LDA predicts that Co7Ag in Fm-3m has a calculated band gap of 0.00 eV. LDA gives ordered HfTa1.5Nb0.5N3 in P-6m2, #187 a calculated band gap of 0.00 eV. WC predicts that NiAu2Zn3 in P4/mmm, #123 has a calculated band gap of 0.00 eV. r2SCAN+D3(BJ) predicts that ordered InP0.75As0.25 in P3m1, #156 (+2.4% axial strain in the [0001] direction) has a calculated band gap of 0.53 eV. Measurements on unstrained TiTe2 (P-3m1) find a band gap of 0 eV (metallic, no gap). HSE06+D3(BJ) predicts that 1T-TiTe2 (in the TaTe2 lattice) has a calculated band gap of 0.00 eV. r2SCAN predicts that ordered In0.6Al0.4Sb in R3m, #160 has a calculated band gap of 0.59 eV. RS-DDH+SOC predicts that AcRhH6 in R-3m, #166 has a calculated band gap of 3.33 eV. HSE06 predicts that ScBiO3 in Cc (+1.5% biaxial strain in the (100) plane) has a calculated band gap of 3.85 eV. HSE06 predicts that Hf2PdIr in Fm-3m, #225 has a calculated band gap of 0.00 eV. As measured, unstrained CaO (Fm-3m) has a band gap of 7.0 eV. HSE06 gives CaO (biaxially strained by +1.6% in the (111) plane) a calculated band gap of 5.20 eV. GW (G0W0 from HSE06) predicts that Te2As2S in R-3m, #166 (pressurized to 4 GPa) has a calculated band gap of 0.63 eV. HSE06 predicts that BaCdOTe in P63mc, #186 has a calculated band gap of 2.50 eV. HSE06 predicts that TiZn2Ge in C2/m, #12 has a calculated band gap of 0.00 eV. HSE06 gives Ca3Zr2TiN6 in C2/m a calculated band gap of 1.21 eV. HSE06+D3(BJ) gives Hf2TiS5Se in Cm, #8 (+3% axial strain in the [100] direction) a calculated band gap of 1.07 eV. PBEsol0+SOC predicts that ordered Cd0.4Hg0.6S0.2Te0.8 in Cm, #8 (-1.6% axial strain in the [010] direction) has a calculated band gap of 0.69 eV. Experimentally, unstrained Ti2AlN (MAX phase, P63/mmc) has a band gap of 0 eV (a metal, no gap). HISS gives MAX-phase Ti2AlN (+2% axial strain in the [1-100] direction) a calculated band gap of 0.00 eV. PBEsol+D3(BJ) gives ordered Cs0.5Na0.5MgP in P4mm, #99 a calculated band gap of 1.23 eV. r2SCAN gives LaHgHfBi3 in P21/m, #11 a calculated band gap of 0.00 eV. PBE0 predicts that RbKZn2As2 in P-3m1 has a calculated band gap of 1.75 eV. optB88-vdW predicts that Ga7N3As4 in R3 has a calculated band gap of 0.34 eV. HSE03 predicts that La3Zn2Ge in P4/mmm, #123 has a calculated band gap of 0.00 eV. r2SCAN+D3(BJ) gives SbO2At in Cmcm (+2% biaxial strain in the (001) plane) a calculated band gap of 0.00 eV. HSEsol gives Au4CuIn in P3m1, #156 a calculated band gap of 0.00 eV. PBEsol+DMFT predicts that Hf2ZrNbN4 in Pmmm, #47 has a calculated band gap of 0.00 eV. HSE06 predicts that ordered Mg0.5Zn0.5SiSb2 in I-4, #82 has a calculated band gap of 1.13 eV. PBEsol predicts that ordered KSe0.5S0.5 in P63mc, #186 (biaxially strained by +1.5% in the (0001) plane) has a calculated band gap of 1.20 eV. AM05 gives Sr2Au2BiSb in P-4m2, #115 a calculated band gap of 0.00 eV. HSE12s predicts that CaZrBi2 in R-3m, #166 has a calculated band gap of 0.00 eV. HSE06 gives LiBaN in P42/mmc (remark: doubtful) a calculated band gap of 0.32 eV. In the lab, unstrained BeSe (F-43m) shows a band gap of 4.2 eV. HSE06+D3 gives BeSe in P4/nmm (+1% uniaxial strain along [100], other dimensions held) a calculated band gap of 3.56 eV. MGGAC predicts that thortveitite-type Sc2Ge2O7 in C2/m has a calculated band gap of 5.48 eV.